At the CAM-B3LYP level, Ni3TeO6 (R3) (on the r2SCAN+U structure) shows a calculated bandgap of 6.51 eV. As measured, it has a band gap of 2.6 eV (single crystal, optical transmittance).
At the HISS level, Nowotny–Juza lithium zinc nitride (on the r2SCAN structure) shows a calculated bandgap of 2.67 eV. Experiment gives it a band gap of 1.91 eV (at an unstated temperature).
At the LDA level, tetragonal barium dicarbide shows a calculated bandgap of 1.22 eV.
At the revTPSS level, Rb<sub>2</sub>Zn<sub>3</sub>(SeO<sub>3</sub>)<sub>4</sub> (P2<sub>1</sub>/c) shows a calculated bandgap of 4.28 eV.
At the PBE level, InGaO<sub>3</sub> II shows a calculated bandgap of 1.34 eV. When InGaO3 (β-Ga2O3 type, C2/m) is measured, the band gap is 3.3 eV (approximate).
According to evGW0, β-KBiSe<sub>2</sub> (on the r2SCAN+rVV10 structure) has a calculated bandgap of 2.04 eV. In the lab, it shows a band gap of 1.09 eV (powder, diffuse reflectance).
At the revPBE level, Ti<sub>4</sub>O<sub>7</sub> (tetratitanium heptaoxide) (P-1) shows a calculated bandgap of 0.00 eV. As measured, Ti4O7 (phase not stated) has an optical gap of 0.25 eV (low-temperature phase, approximate, optical absorption onset).
According to B3LYP, pyrochlore Sn<sub>2</sub>Ta<sub>2</sub>O<sub>7</sub> (on the r2SCAN structure) has a calculated bandgap of 2.76 eV.
At the OFR2 level, bowieite (dirhodium trisulfide) shows a calculated bandgap of 0.35 eV. Experiment gives it a band gap of 0.8 eV (orthorhombic, thermal gap).
At the HSE06 level, Bi12TiO20 (I23) shows a calculated bandgap of 3.64 eV. When Bi12TiO20 (I23) is measured, the band gap is 3.1 eV (sillenite, single crystal).
According to LC-ωPBE, CuHg(SeO<sub>3</sub>)<sub>2</sub> (P2<sub>1</sub>/c) (on the r2SCAN structure) has a calculated bandgap of 9.10 eV.
At the DD-RSH-CAM with spin-orbit coupling level, cubic boron monoarsenide (F-43m) (on the r2SCAN structure) shows a calculated bandgap of 1.73 eV. As measured, it has a band gap of 1.81 eV (cubic).
At the optB88-vdW level, chalcocyanite (cupric sulfate) shows a calculated bandgap of 0.44 eV.
According to optB86b-vdW, langbeinite dithallium dicadmium sulfate has a calculated bandgap of 4.38 eV.
At the r2SCAN level, NaH<sub>3</sub>Se<sub>2</sub>O<sub>6</sub> (sodium trihydrogen selenite) (P2<sub>1</sub>/c) shows a calculated bandgap of 4.74 eV. As measured, it has an optical gap of 4.9 eV (single crystal, 298 K, approximate value, optical absorption edge).
According to PBE+U, scheelite-type PbWO4 (I41/a) has a calculated bandgap of 3.52 eV. Experiment gives PbWO4 (I41/a) an optical gap of 4.3 eV (exciton peak from polarized reflectivity).